compound  symmetry  case  method  remark  result  expt.
MgCdZn3Te5  R3m  -  DFT-PBE  -  reciprocal of the direction-averaged inverse hole effective mass 0.247 m_0  -
Al4PAs3  Pmm2  +3% biaxial strain in the (001) plane, other dimensions held  DFT-PBEsol  doubtful  static dielectric constant 12.0  -
FeNiB2  Imma  -  MACE-MPA-0 (machine-learned potential)  -  cell volume per atom 7.9 Å^3/atom  -
Ba2NdSbO6  R-3  -3.6% uniaxial deformation along [0001]  r2SCAN+D3(BJ)  4f moments left out  largest on-site spin moment 0.000 μB  -
O3-NaVO2  -  ε_biax = -1.5% in the (001) plane  PBE+U  not the ground state  largest on-site spin moment 1.746 μB  unstrained NaVO2 (C2/m): ordered moment = 0.98 μB (powder, for V)
GaAl7P8  Pm  -2% uniaxial strain along [010]  GFN1-xTB (tight binding)  -  cell volume per atom 21.3 Å^3/atom  -
wurtzite AlAs  P6_3mc  ε_biax = +3% in the (0001) plane  HSE06@PBE  -  calculated E_g (direct) 1.736 eV  unstrained AlAs (cubic, F-43m): smallest direct gap = 2.95 eV
LaHg2  P6/mmm  -  LAK  -  calculated band gap 0.00 eV  -
MgPb2TeO6  Fm-3m  ε_biax = +1.5% in the (001) plane  mBJ+SOC  -  reciprocal of the direction-averaged inverse hole effective mass 0.754 m_0  -
Li4TeO5  P-1  -4.5% biaxial strain in the (010) plane  DFT-PBEsol  -  cell volume per atom 8.7 Å^3/atom  unstrained Li4TeO5 (P-1): volume = 9.12 Å³/atom (diffraction)
cubic Laves phase YAl2  -  ε_biax = +1.5% in the (001) plane  PET-OMAD-S (machine-learned potential)  -  cell volume per atom 20.2 Å^3/atom  -
CdHg4ZnTe6  Cm  -  PET-OMat-S (machine-learned potential)  -  Hill shear modulus 14.81 GPa; aggregate Young's modulus Y (VRH) 38.76 GPa; polycrystalline Poisson's ratio ν (Hill average) 0.309; longitudinal acoustic velocity (polycrystalline average) 2.805 km s⁻¹; shear sound speed (polycrystalline) 1.475 km s⁻¹; Debye temperature from elastic wave velocities 149.4 K  -